First-principles data

Formula	Symmetry	System	experiment	Functional	Result
Gd2Cu	I4/mmm	-	-	DFT-r2SCAN	magnetization M 5.30 μ_B/atom
åkermanite (Ca2MgSi2O7)	-	(1 0 1)-oriented surface	-	DFT-r2SCAN	specific surface energy 1.01 J/m^2
ilmenite-type NaBiO3	-	-	band gap 2.6 eV	DFT-HSE06	calculated bandgap 2.79 eV
BiTa3O9	Pnma	neutral O vacancy	-	DFT-r2SCAN	total magnetic moment change ΔM upon vacancy formation 0.00 μB
Fe8PdGa7Te8O48	C2	-	-	DFT-HSE06	formation enthalpy -1.34 eV atom⁻¹
MgBe2Se3	Cc	-	-	DFT-HSE06	calculated direct band gap 3.83 eV
LiSi2N3	Cmc21	(110) surface, atoms: as cut	-	G0W0@r2SCAN, with the vacuum from r2SCAN	E_vac − E_VBM at the G0W0 level 6.83 eV; G0W0 electron affinity -0.60 eV
Zn32Ta15AsO72	P3	-	-	DFT-r2SCAN	ρ 7.68 g/cm³; decomposition energy (negative if stable) 35 meV/atom; E_coh 5.36 eV atom⁻¹
Fe6CoSi	P4/mmm	-	-	DFT-r2SCAN	bulk modulus 183 GPa
Cd2GeTe4	I-4	-	-	G0W0 with spin-orbit coupling	calculated bandgap 1.22 eV
Sr2RhZn	P21/m	-	-	DFT-r2SCAN	calculated bandgap 0.00 eV
Ba2BiFeS5	Pnma	-	ordered moment 3.78 μB (for Fe, at a low temperature, by neutron diffraction, on a powder)	r2SCAN+rVV10	largest site-resolved magnetic moment 3.47 μB; J_s 0.00 T; lowest energy among non-FM spin configurations, referenced to FM -16 meV per magnetic atom